First-principles data

crystal & symmetry & case & method & remark & result & experimental value \\
\hline
β-GeS₂ & - & structure relaxed with r2SCAN+rVV10 & GLLB-SC & - & calculated least direct gap 4.00 eV & - \\
orthorhombic NaNO₂ & Imm2, #44 & - & PBE0 & - & bulk modulus 26 GPa & bulk modulus 21.9 GPa (single crystal, diamond-anvil single-crystal XRD) \\
LuAg2 & I4/mmm & - & vdW-DF-cx & - & formation energy -0.3 eV/atom & - \\
neodymium orthoferrite (NdFeO₃) & - & - & LAK & in its own antiferromagnetic order; 4f moments left out & net magnetic moment 0.0 μB/atom & - \\
orthorhombic CsYCdSe₃ & Cmcm, #63 & - & vdW-DF3-opt2 & - & calculated band gap 2.0 eV & optical gap 2.54 eV (for light along the 11.1 Å axis, at an unstated temperature, by optical absorption, on a single crystal) \\
C15 ZrCr2 & Fd-3m & - & GGA-PBEsol & - & formation energy 0.0 eV/atom & - \\
wurtzite CdSe & P6₃mc, #186 & structure relaxed with r2SCAN+rVV10 & G0W0@HSE06 & - & calculated least direct gap 2.05 eV & band gap 1.74 eV (300 K) \\
α-Hf & - & - & B3LYP & - & elastic constant C33 197 GPa; elastic constant C44 68.0 GPa; elastic constant C66 66.3 GPa & C33 197 GPa (hcp, single crystal), C44 55.7 GPa (hexagonal, single crystal, 293 K), C66 52 GPa (hcp, single crystal, 298 K, contains 4.1 mass% Zr) \\
Gd-211 (BaGd₂CuO₅) & - & - & BLYP & in its own antiferromagnetic order & net magnetic moment 0.0 μB/atom & - \\
β-Nb₃Br₈ & - & - & r²SCAN & - & cohesive energy 3.85 eV per atom & - \\
SrMgF4 & P21 & - & r²SCANh & - & lattice constant a 7.448 Å; lattice constant b 16.846 Å; lattice constant c 7.787 Å; cell angle β 105.02 degrees & - \\
Y₃Fe₅O₁₂ garnet & - & - & revPBE+D3 & - & elastic constant C33 237 GPa; elastic constant C44 65.9 GPa; elastic constant C66 65.9 GPa & C44 76.6 GPa (298 K, ultrasonic velocities) \\